{"formula": "MoSe2", "case": "sheet, on the lattice of MoS2", "xc": "DFT (PBE)", "frequency of the lowest Γ-point optical mode (negative values denote imaginary frequencies) [cm-1]": 162.9}
{"formula": "1T-TiSe2", "sg": "P-3m1", "observed": "C33 39 GPa (trigonal, single crystal, inelastic neutron scattering), C44 14.3 GPa", "xc": "PBE+D3(BJ)", "elastic stiffness coefficient c13 [GPa]": 18.30, "elastic stiffness coefficient c33 [GPa]": 61.01, "elastic stiffness coefficient c44 [GPa]": 22.49}
{"formula": "MgCdZn4O6", "sg": "Cm, No. 8", "case": "-2.4% uniaxial strain along [010]", "xc": "PBE+D3(BJ)", "effective mass of electrons [mₑ]": 0.15}
{"formula": "CdCuO2", "sg": "Pmc21, No. 26", "xc": "DFT (PBEsol)", "remark": "doubtful", "electronic DOS in a window of about ±0.2 eV centered on the Fermi energy [states/eV per atom]": 0.205, "spin polarisation of the electronic states near the Fermi level [%]": -2.04}
{"formula": "TiW2", "sg": "Cmmm, No. 65", "case": "-0.75% biaxial strain in the (001) plane", "xc": "DFT (PBE)", "electronic DOS in a window of about ±0.2 eV centered on the Fermi energy [states/eV per atom]": 0.959, "E(ε) − E(0) [meV/atom]": 2.148, "direction-averaged in-plane stress σip (positive for tension) [GPa]": -2.612}
{"formula": "W2SeTe3", "case": "free-standing 2D crystal, +0.75% uniaxial strain in its plane, at right angles to a shortest lattice vector", "xc": "DFT (PBE)", "frequency of the lowest Γ-point optical mode (negative values denote imaginary frequencies) [cm-1]": 73.04}
{"formula": "MoReTe4", "sg": "P-6m2", "case": "at 3 GPa", "xc": "rev-vdW-DF2", "unit-cell parameter a [angstrom]": 3.513, "c lattice constant [angstrom]": 13.34, "density ρ [g/cm3]": 9.227, "average nearest-neighbor distance [angstrom]": 2.705, "shortest center-to-vertex distance in the Te coordination polyhedron [angstrom]": 2.689, "distance from tellurium to the furthest atom in its first coordination sphere [angstrom]": 2.720}
{"formula": "Hg3AsBi", "sg": "Cmme, No. 67", "xc": "LAK", "computed E_gap [eV]": 0.00}
{"formula": "ZrGeSi4N8", "sg": "R3m, No. 160", "xc": "GFN1-xTB (tight binding)", "K0 [GPa]": 210}
{"formula": "ScSbSeTe2", "case": "free-standing 2D crystal, +1% biaxial strain in its plane", "xc": "hybrid DFT (HSE06)", "computed smallest direct gap [eV]": 1.581}
{"formula": "MgInAlO4", "sg": "R3m, No. 160", "case": "-0.8% biaxial strain in the (0001) plane", "xc": "DFT (PBEsol)", "unit-cell parameter a [angstrom]": 3.259, "c lattice constant [angstrom]": 25.35, "density ρ [g/cm3]": 4.917, "average nearest-neighbor distance [angstrom]": 1.942, "shortest center-to-vertex distance in the Al coordination polyhedron [angstrom]": 1.866, "distance from aluminum to the furthest atom in its first coordination sphere [angstrom]": 1.882}
{"formula": "Mg3AsBi", "sg": "Cmme, No. 67", "xc": "DFT (PBE)", "distance from bismuth to the furthest atom in its first coordination sphere [angstrom]": 3.084}
{"formula": "Na3V6N11", "sg": "P4bm, No. 100", "case": "at 5 GPa", "xc": "DFT (PBEsol)", "unit-cell parameter a [angstrom]": 10.35, "c lattice constant [angstrom]": 4.688, "density ρ [g/cm3]": 3.499, "average nearest-neighbor distance [angstrom]": 1.891, "shortest center-to-vertex distance in the Na coordination polyhedron [angstrom]": 2.561, "distance from sodium to the furthest atom in its first coordination sphere [angstrom]": 3.246}
{"formula": "Y4V3SnO14", "sg": "R-3m, No. 166", "xc": "PBE+U", "total magnetic moment per atom [μ_B/atom]": 0.14}
{"formula": "MnFePtPd5", "sg": "Pmmm, No. 47", "xc": "MACE-MPA-0 (machine-learned potential)", "Hill shear modulus [GPa]": 71.80, "E_Hill [GPa]": 188.6, "Poisson's ratio from the Hill-averaged bulk and shear moduli": 0.314, "polycrystalline P-wave velocity [km/s]": 4.785, "transverse elastic wave velocity in the polycrystal [km/s]": 2.494, "Debye characteristic temperature from elastic data [K]": 336.4}
{"formula": "SnGaSbTe4", "case": "free-standing 2D crystal", "xc": "BLYP", "remark": "doubtful: the gap is so narrow that the bands may be crossed or inverted", "computed smallest direct gap [eV]": 0.309}
{"formula": "ilmenite sodium niobate", "observed": "NaNbO3 (Pbcm): smallest direct gap 4.45 eV (295 K, spectroscopic ellipsometry)", "xc": "HSE06@PBE", "computed smallest direct gap [eV]": 6.137}
{"formula": "Ni3Cu3Sn2", "sg": "Pmm2, No. 25", "case": "-0.5% uniaxial strain along [001]", "xc": "DFT (PBEsol)", "unit-cell parameter a [angstrom]": 4.277, "lattice parameter b [angstrom]": 5.358, "c lattice constant [angstrom]": 4.545, "density ρ [g/cm3]": 9.632, "average nearest-neighbor distance [angstrom]": 2.560, "shortest center-to-vertex distance in the Ni coordination polyhedron [angstrom]": 2.530}
{"formula": "wurtzite CuCl", "sg": "P63mc", "observed": "CuCl (F-43m): band gap 3.4 eV", "xc": "GW (G0W0@PBE)", "computed smallest direct gap [eV]": 1.672}
{"formula": "W2Te3S", "case": "free-standing 2D crystal", "xc": "hybrid DFT (HSE06)", "computed E_gap [eV]": 1.68}
{"formula": "Sc2InN3", "sg": "Immm, No. 71", "xc": "DFT (PBE)", "K0 [GPa]": 184}
{"formula": "wurtzite MgTe", "sg": "P63mc", "case": "+1.5% biaxial strain in the (10-10) plane", "xc": "DFT (PBEsol)", "effective mass of electrons [mₑ]": 0.16}
{"formula": "SrCaFe2O6", "sg": "P4/mmm, No. 123", "case": "+3% biaxial strain in the (100) plane, other dimensions held", "xc": "DFT (PBE)", "electronic DOS in a window of about ±0.2 eV centered on the Fermi energy [states/eV per atom]": 0.227, "spin polarisation of the electronic states near the Fermi level [%]": -24.31, "maximum spin magnetic moment on a single atom [Bohr magnetons]": 2.990, "direction-averaged in-plane stress σip (positive for tension) [GPa]": 8.955}
{"formula": "Ca2TiMnO6", "sg": "P4/mmm, No. 123", "xc": "DFT (PBE)", "remark": "not the ground state; doubtful: it includes the strain energy of another functional's geometry", "E_f [eV per atom]": -2.61}
{"formula": "Cr2MoO9", "sg": "Cmmm, No. 65", "xc": "CHGNet 0.3.0 (machine-learned potential)", "mean atomic volume [Å^3/atom]": 14.0}
{"formula": "CeRhCd2In3", "sg": "P-4m2, No. 115", "xc": "DFT (PBEsol)", "maximum spin magnetic moment on a single atom [Bohr magnetons]": 0.506}
{"formula": "YLiOSe", "sg": "P3m1, No. 156", "xc": "MACE-MPA-0 (machine-learned potential)", "frequency of the lowest Γ-point optical mode (negative values denote imaginary frequencies) [cm-1]": 74.12}
{"formula": "titanium dioxide (TiO2)", "sg": "P42/nmc, No. 137", "case": "at 4 GPa", "observed": "TiO2 (rutile, P42/mnm) at ambient pressure: density 4.17 g/cm³ (given as specific gravity)", "xc": "DFT (PBEsol)", "unit-cell parameter a [angstrom]": 3.351, "c lattice constant [angstrom]": 5.043, "density ρ [g/cm3]": 4.684, "average nearest-neighbor distance [angstrom]": 1.889}
{"formula": "stannite Cu2ZnGeTe4", "case": "+1.6% biaxial strain in the (001) plane", "xc": "DFT-LDA", "remark": "doubtful", "electronic DOS in a window of about ±0.2 eV centered on the Fermi energy [states/eV per atom]": 0.090}
{"formula": "Sr2TiMnO6", "sg": "Fm-3m, No. 225", "case": "+1.8% shear strain between [001] and [110]", "xc": "DFT-LDA", "average nearest-neighbor distance [angstrom]": 2.033, "shortest center-to-vertex distance in the Sr coordination polyhedron [angstrom]": 2.665, "distance from strontium to the furthest atom in its first coordination sphere [angstrom]": 2.704}
{"formula": "chalcopyrite BeSnAs2", "case": "+1% uniaxial strain along [110]", "xc": "DFT (PBEsol)", "mean atomic volume [Å^3/atom]": 22.0}
{"formula": "Ru3NiSi4", "sg": "Pm, No. 6", "xc": "SevenNet-0 (machine-learned potential)", "E_f [eV per atom]": -0.62}